Within RPBE, a freestanding sheet of In2TeS (remark: doubtful: it includes the strain energy of another functional's geometry) is found to have a ΔH_f of -0.42 eV/atom.

Within r²SCAN+rVV10, Al2Cu in C2/m is found to have a calculated E_gap of 0.00 eV. In the lab, Al2Cu (Al2Cu type, I4/mcm) shows a band gap of 0 eV (a metal, no gap).

Within LDA, the monoclinic Zr2GeSi3(001) surface in C2/m (slab thickness = 22.3 Å) is found to have a vacuum work function of 4.25 eV.

Within r2SCAN, hexagonal CaIn2 in P63/mmc (remark: doubtful: it includes the strain energy of another functional's geometry) is found to have a ΔH_f of -0.59 eV/atom.

Within LDA, rhombohedral YSc2AlN4 in R3m is found to have a calculated occupied-unoccupied gap of 0.000 eV.

Within r²SCAN+D3(BJ), Pb substituting for Li (Pb_Li) in tetragonal KLiTe in P4/nmm (1-in-8 doping, with +1.5% equibiaxial strain parallel to (001)) is found to have a net spin magnetic moment per cell of 1 μB and a highest spin magnetic moment among all atomic sites of 0.228 μB.

the tetragonal K2MgH2F2(001) surface in I4/mmm (slab thickness = 19.9 Å) was studied in PBE+D3(BJ) (remark: doubtful), where its calculated minimum direct energy gap equals 4.740 eV.

Co2NiSi6 in P-3m1 was studied in rev-vdW-DF2 (remark: doubtful: it includes the strain energy of another functional's geometry), where its ΔH_f equals -0.45 eV/atom.

Within r2SCAN, the tetragonal Sc2CN(110) surface in P4/mmm (slab thickness = 9.2 Å) is found to have a specific surface energy of 1.37 J/m².

monoclinic NbAs2 in C2/m was studied in PBE, where its volume equals 18.3 Å^3/atom. Experiment gives it a volume of 18.01 Å³/atom (295 K, diffraction).

CuTiCrS4 in Imma was studied in LDA, where its electronic density of states near the Fermi level (within about 0.4 eV) equals 0.367 states/eV per atom, its spin polarization near E_F equals 21.81 % and its highest spin magnetic moment among all atomic sites equals 2.419 μB.

A freestanding sheet of rhombohedral Sb2SSeTe in R3m (3 layers thick) was studied in HSE06@PBE, where its calculated E_gap equals 0.61 eV.

Within PBEsol, a (100) film of SnGeO4 (about 10 Å thick ({110} on the underlying tetragonal axes), with S for the outermost O) is found to have an average nearest-neighbour interatomic distance of 1.989 Å, a vertical distance between the top and bottom atoms of 10.47 Å and a nearest-neighbour distance from a substitution site to the rest of the slab of 2.417 Å.

Within PBE, the (010) surface of HfZrTiN3 in Imm2 (9.0 Å film) is found to have a specific surface energy of 1.36 J/m².

Within LDA, a neutral N vacancy defect (Vac_N) (site 1 of 4) in rhombohedral ScAl5N6 in R3 (supercell size: 24 atoms, reference: pure elements) is found to have a formation energy of 6.26 eV.

Within LDA, monoclinic K4SnSiO6 in P21/m is found to have an energy of mixing ΔE_mix (reference states: K2SnO3 and K2SiO3, both in space group Pnma) of 43.01 meV atom⁻¹.

Within PET-OMAD-S (machine-learned potential), P substituting for C (P_C) (next to 1 Nb and 5 Ta) in orthorhombic Ta3NbC4 in Cmmm (substituted fraction x = 1/16) is found to have an energy of substitution of 1.28 eV.

Within PBEsol, a neutral Zr antisite on the Ti site (Zr_Ti) (site 2 of 2) in orthorhombic ZrTi3O8 in Cmmm (calculated in a cell of 24 atoms) is found to have an average outward breathing displacement of the defect's nearest neighbours of 0.095 Å and a maximum host-atom displacement of 0.126 Å.

Within r²SCAN+rVV10, P substituting for O (P_O) (site 2 of 3) in orthorhombic TiSi3O8 in Immm (substituted fraction x = 1/24) is found to have a net spin magnetic moment per cell of 1 μB and a highest spin magnetic moment among all atomic sites of 0.409 μB.

Within PBEsol, a freestanding sheet of WS2 (at an in-plane biaxial strain of +1.2%) is found to have an ionization energy of 5.77 eV.

Within PBE+D3(BJ), In2SeS in R3m is found to have a ΔH_f of -0.53 eV/atom.

the rocksalt YO(001) surface (slab thickness = 9.6 Å) was studied in PBE, where its vacuum work function equals 3.24 eV.

MgGeN2 in P3m1 was studied in PBE, where its lowest Γ-point phonon frequency excluding acoustic modes (imaginary reported as negative) equals 158.1 cm^-1.

Within r2SCAN, the (10-10) surface of NbReSi in P-62m (6.0 Å film) is found to have an electronic density of states near the Fermi level (within about 0.2 eV) of 0.871 states/eV per atom.

NiAl3 in P-6m2 was studied in r2SCAN, where its electronic density of states near the Fermi level (within about 0.4 eV) equals 0.405 states/eV per atom.

Within r2SCAN, a neutral Al antisite on the In site (Al_In) in hexagonal InAl3C3 in P-6m2 (calculated in a cell of 28 atoms) is found to have an electronic density of states near the Fermi level (within about 0.4 eV) of 0.174 states/eV per atom.

Within r2SCAN, monoclinic Cd2Zn4S3Te3 in Cm is found to have a unit cell dimension a of 13.85 Å, a unit-cell parameter b of 4.183 Å and a cell length c of 11.81 Å.

Within PBE, the (11-20) surface of CdCuSe2 in R3m (4.0 Å film) is found to have a calculated E_gap of 0.00 eV.

A neutral Ru vacancy defect (Vac_Ru) in cubic LiRuIn2 in Fm-3m (calculated in a cell of 32 atoms) was studied in PBEsol, where its average outward breathing displacement of the defect's nearest neighbours equals -0.020 Å and its maximum host-atom displacement equals 0.059 Å.

rhombohedral InAl3O6 in R3 was studied in PBE, where its elastic stiffness c13 equals 103.0 GPa, its elastic stiffness c33 equals 345.1 GPa and its elastic stiffness c44 equals 96.99 GPa.

rhombohedral Cs2CdSeSO6 in R3m was studied in LDA (remark: doubtful: it includes the strain energy of another functional's geometry), where its ΔH_f equals -1.65 eV/atom.

monoclinic Cs4SnGeI11Cl in Cm was studied in r²SCAN+D3(BJ)-ATM, where its energy of mixing ΔE_mix (reference states: Cs4SnGeCl12 and Cs4SnGeI12, both in space group R-3m) equals 7.515 meV atom⁻¹.